[HISS+SOC] TaW2Mo (110) surface [F-43m], t_film = 6.7 Å: calculated band gap = 0.00 eV
[HSE06] Co2NiRu5Ge2Si6 [P1] (remark: doubtful): calculated band gap = 0.29 eV
[MS-B86bl] MnAgAl2 (110) surface [P4/mmm], t_film = 9.8 Å: calculated band gap = 0.00 eV
[HISS+SOC] AgGaTe2 [R3m], (11-20) surface, 6.7 Å film: calculated band gap = 1.18 eV; vs measured: bulk AgGaTe2 (I-42d): band gap = 1.15 eV
[r2SCAN] CdGa2HfO6 (11-20) surface [P-3m1], t_film = 3.4 Å: calculated band gap = 2.99 eV
[r2SCAN] TaPt2 (001) surface [I4/mmm], t_film = 12.6 Å: calculated band gap = 0.00 eV
[r²SCAN+rVV10] Ta2V4FeIr [Pm]: calculated band gap = 0.00 eV
[HSE12s] Mg3Cd3SeSTe4 [Cm]: calculated band gap = 2.04 eV
[r2SCAN] NbWMo3 (100) surface [I4mm], t_film = 11.1 Å: calculated band gap = 0.00 eV
[LDA] Cd3O2Cl2 (001) surface [P2_1/c], t_film = 14.9 Å: calculated band gap = 1.46 eV
[LDA] RbSb2 [C2/m]: calculated band gap = 0.22 eV
[PBEsol] ScHf2Rh4Zn [R-3m]: calculated band gap = 0.00 eV